DFT results

We ran HSE06 on Ga2S3TeZn (space group #1) and found that its ε_inf is 6.02, its real part of the refractive index is 2.45, its birefringence magnitude is 0.056, its optical reflectivity at photon energies below Eg is 0.177 and its clamped-ion polarisability is 24.5 Å³ per formula unit.
When wurtzite MgS is calculated with HSE06, the ε_inf is 3.74, the real part of the refractive index is 1.93, the birefringence magnitude is 0.023, the optical reflectivity at photon energies below Eg is 0.101 and the clamped-ion polarisability is 5.17 Å³ per formula unit. As measured, MgS (B1, Fm-3m) has a refractive index of 2.271 (at 589 nm). As measured, MgS (rock salt, Fm-3m) has an electronic permittivity of 5.1.
We ran HSE06 on double perovskite O6SbScSr2 (space group #14) and found that its ε_inf is 3.72, its real part of the refractive index is 1.93, its birefringence magnitude is 0.009, its optical reflectivity at photon energies below Eg is 0.100 and its clamped-ion polarisability is 14.8 Å³ per formula unit.
We ran HSE06 on CsO3P (space group #62) and found that its ε_inf is 2.27, its real part of the refractive index is 1.51, its birefringence magnitude is 0.013, its optical reflectivity at photon energies below Eg is 0.041 and its clamped-ion polarisability is 7.05 Å³ per formula unit.
When O2SrZn (space group #152) is calculated with r²SCAN, the ε_inf is 3.64, the ionic contribution to the dielectric constant is 10.6, the real part of the refractive index is 1.91, the birefringence magnitude is 0.006, the optical reflectivity at photon energies below Eg is 0.097 and the clamped-ion polarisability is 6.78 Å³ per formula unit.
We ran r²SCAN on eulytite (Bi4O12Si3) and found that its ε_inf is 3.93, its ionic contribution to the dielectric constant is 11.6, its real part of the refractive index is 1.98, its birefringence magnitude is 0.000, its optical reflectivity at photon energies below Eg is 0.108 and its clamped-ion polarisability is 32.3 Å³ per formula unit. Experimentally, it has a refractive index of 2.05 (at 589 nm).
When BaNa2O6Si2 (space group #4) is calculated with HSE06, the ε_inf is 2.54, the real part of the refractive index is 1.59, the birefringence magnitude is 0.020, the optical reflectivity at photon energies below Eg is 0.053 and the clamped-ion polarisability is 12.5 Å³ per formula unit.
When H4Mg2Ru (space group #63) is calculated with HSE06, the ε_inf is 5.72, the real part of the refractive index is 2.39, the birefringence magnitude is 0.362, the optical reflectivity at photon energies below Eg is 0.168 and the clamped-ion polarisability is 10.2 Å³ per formula unit.